[PBE+U linear response] Sr2Fe3O4Cl2 (I4/mmm), transition: Curie: θCW (linear response) = -296 K
[r2SCAN+D4] ordered GaSe₀.₅S₀.₅ (R3m): crystallographic density Dx = 4.50 g cm⁻³, signed distance to the hull of all other phases (positive above) = 12 meV/atom
[an optimally tuned hybrid (PBE-based)] Cs2HfF6 (P-3m1): optimally tuned αSR = 42.5 %, quadratic spread of the Wannier function used to tune the functional = 1.51 Å²
[DFT-r2SCAN] Al1 Ga1 Gd1 (Imm2): magnetic moment per atom = 2.59 Bohr magnetons per atom
[DFT-r2SCAN] YHfF7 (Ama2): computed smallest direct gap = 7.59 eV
[DFT-r2SCAN] F4 O2 Sr1 Ti2 (I4/mmm) (remark: the magnetic order is undecided): maximum local magnetic moment = 0.34 Bohr magnetons, μ_0M_s = 0.10 T, modulus of the electron spin polarization P(EF) = 72 %, energy change from FM to the most stable non-FM ordering = 0.0 meV per magnetic atom
[DFT-PBE] 15R-zinc sulfide: V/N = 20.2 Å^3/atom; vs experiment: volume = 19.85 Å³/atom (15-layer polytype, diffraction)
[r2SCAN+rVV10] CaIn2S4 (R-3m): V/N = 25.5 Å^3/atom; vs experiment: CaIn2S4 (Fd-3m): volume = 22.33 Å³/atom (diffraction)
[DFT-r2SCAN] Ca1 In2 Na1 Rh2 (P2₁/m): V/N = 21.5 Å^3/atom
[G₀W₀@r2SCAN, before the exciton] Al1 Li3 P2 (Ibam): computed fundamental gap from G0W0 without electron–hole interaction = 2.66 eV
[DFT-r2SCAN] magnesium chloride fluoride (MgClF) (Pmmn): V/N = 18.1 Å^3/atom
[DFT-r2SCAN] Ba2 Ir2 Li2 O9 (P3̄m1): crystallographic density Dx = 6.81 g cm⁻³, signed distance to the hull of all other phases (positive above) = 61 meV/atom, crystal binding energy relative to isolated atoms = 4.86 eV per atom
[DFT-r2SCAN] LiCu3O3 (P4/mmm): magnetic moment per atom = 0.00 Bohr magnetons per atom
[a learned potential, which relaxed it where DFT didn't] C1 Co2 Mn2 (P4/mmm): MLIP-optimized volume = 10.88 Å^3/atom, MLFF formation energy at the MLFF-optimized geometry = 0.018 eV per atom, MLIP hull distance at the MLIP-optimized geometry = 95 meV/atom
[DFT-HSE06] Br2 O5 Sc2 Sr3 (I4/mmm): computed smallest direct gap = 6.01 eV
[r2SCAN+rVV10] ZnAl2Te4 (P-4m2): magnetic moment per atom = 0.00 Bohr magnetons per atom